- KNiP$_{3}$O$_{9}$ (#146): r2SCAN+U volume 14.7 A^3/atom [measured: volume 14.58 Å³/atom (diffraction)]
- CdBeTe2 (I-42d): r2SCAN and r2SCAN+rVV10 (remark: signs depend on the cell's orientation) linear electrooptic coefficient r63 (electronic only) -2.27 pm/V, linear electrooptic coefficient r41 (electronic only) -2.44 pm/V
- V2O3 (P-1): r2SCAN+U V root mean square displacement (1D RMSD) at 0 K 0.038 angstrom, O root mean square displacement (1D RMSD) at 0 K 0.053 angstrom
- NiGeO3 (R-3): r2SCAN+U square root of the c-axis mean-square displacement (MSD) of Ni at 298 K 0.063 angstrom, rms displacement of Ni perpendicular to c at 298 K 0.060 angstrom, square root of the c-axis mean-square displacement (MSD) of Ge at 298 K 0.058 angstrom, rms displacement of Ge perpendicular to c at 298 K 0.051 angstrom, square root of the c-axis mean-square displacement (MSD) of O at 298 K 0.067 angstrom, rms displacement of O perpendicular to c at 298 K 0.062 angstrom